| compound | space group | system | theory | result | lab value |
|---|---|---|---|---|---|
| Fe3K2O4 | C2/c | - | PBE+U | lattice parameter a 14.77 Å; lattice parameter b 6.511 Å; lattice parameter c 5.932 Å; β angle of the conventional unit cell 103.1 degrees | - |
| Pb3Ca | Pm-3m | - | GGA-PBE | lattice parameter a 4.966 Å; D_calc 8.970 g/cc; average nearest-neighbor distance 3.512 Å | a = 4.891 Å (AuCu3 type) |
| VAgOSe | Pmm2 | - | GGA-PBEsol | lattice parameter a 3.523 Å; lattice parameter b 3.714 Å; lattice parameter c 5.436 Å; D_calc 5.925 g/cc; average nearest-neighbor distance 2.115 Å | - |
| ZnC2S4 | P2_1/c | uniaxially strained by -1% along [001] | r2SCAN+D3(BJ) | lattice parameter a 6.287 Å; lattice parameter b 6.120 Å; lattice parameter c 7.503 Å; D_calc 2.817 g/cc; average nearest-neighbor distance 1.724 Å; minimum first-shell coordination distance d_min of S 1.675 Å | - |
| Pt8Ge3Si5 | Pm | uniaxially strained by -1% along [100] | r²SCAN | lattice parameter a 5.607 Å; lattice parameter b 7.326 Å; lattice parameter c 6.057 Å; D_calc 12.81 g/cc; average nearest-neighbor distance 2.427 Å; minimum first-shell coordination distance d_min of Ge 2.493 Å | - |
| Al3InN4 | Cm | uniaxially strained by +1% along [001] | GGA-PBEsol | lattice parameter a 11.79 Å; lattice parameter b 3.197 Å; lattice parameter c 5.630 Å; D_calc 4.472 g/cc; average nearest-neighbor distance 1.923 Å; minimum first-shell coordination distance d_min of N 1.863 Å | - |
| Ga3InTeSe3 | P3m1 | - | PBE+D3(BJ) | lattice parameter a 3.918 Å; lattice parameter c 16.22 Å; D_calc 5.300 g/cc; average nearest-neighbor distance 2.542 Å; minimum first-shell coordination distance d_min of Te 2.634 Å; longest center-to-vertex distance in the Te coordination polyhedron 2.634 Å | - |
| Mn5B2Si | I4/mcm | - | GGA-PBE | lattice parameter a 5.558 Å; lattice parameter c 10.28 Å | a = 5.61, c = 10.44 Å (powder) |
| VHfO4 | Cmmm | 8 GPa | GGA-PBEsol | lattice parameter a 6.446 Å; lattice parameter b 6.502 Å; lattice parameter c 3.061 Å; D_calc 7.596 g/cc; average nearest-neighbor distance 1.929 Å; minimum first-shell coordination distance d_min of Hf 2.034 Å | - |
| BiSb3SeTe5 | Cm | under biaxial strain of -1.2% in the (100) plane | PBE+D3(BJ) | lattice parameter a 20.19 Å; lattice parameter b 4.205 Å; lattice parameter c 7.295 Å; D_calc 6.974 g/cc; average nearest-neighbor distance 2.966 Å; minimum first-shell coordination distance d_min of Sb 2.812 Å | - |
| GaB5N3P3 | P3m1 | - | r2SCAN+D3(BJ) | lattice parameter a 2.778 Å; lattice parameter c 17.49 Å; D_calc 3.675 g/cc; average nearest-neighbor distance 1.738 Å; minimum first-shell coordination distance d_min of B 1.550 Å; longest center-to-vertex distance in the B coordination polyhedron 1.899 Å | - |
| WMoAl10 | P312 | -0.5% uniaxial strain along [11-20] | GGA-PBE | lattice parameter a 4.913 Å; lattice parameter c 8.893 Å; D_calc 4.924 g/cc; average nearest-neighbor distance 2.754 Å; minimum first-shell coordination distance d_min of Mo 2.749 Å; longest center-to-vertex distance in the Mo coordination polyhedron 2.843 Å | - |
| Zr2PbBaO6 | Amm2 | 3 GPa | r²SCAN | lattice parameter a 8.312 Å; lattice parameter b 5.880 Å; lattice parameter c 5.937 Å; D_calc 7.130 g/cc; average nearest-neighbor distance 2.163 Å; relative change in volume ΔV/V_0 -1.905 % | - |
| tetragonal zirconia | - | 3 GPa | GGA-PBEsol | lattice parameter a 3.572 Å; lattice parameter c 5.138 Å; D_calc 6.241 g/cc; average nearest-neighbor distance 2.076 Å; minimum first-shell coordination distance d_min of O 2.076 Å; longest center-to-vertex distance in the O coordination polyhedron 2.076 Å | ZrO2 (tetragonal, P42/nmc) at ambient pressure: a = 5.11 Å (face-centred fluorite-type cell), density = 6.1 g/cm³ (high-temperature form) |
| WMoTe4 | P-6m2 | at 4 GPa | rev-vdW-DF2 | lattice parameter a 3.474 Å; lattice parameter c 13.49 Å; D_calc 9.304 g/cc; average nearest-neighbor distance 2.714 Å | - |
| AlGaBN3 | P3m1 | - | GGA-PBEsol | lattice parameter a 2.964 Å; lattice parameter c 7.303 Å; D_calc 4.470 g/cc; average nearest-neighbor distance 1.733 Å; minimum first-shell coordination distance d_min of N 1.513 Å; longest center-to-vertex distance in the N coordination polyhedron 1.933 Å | - |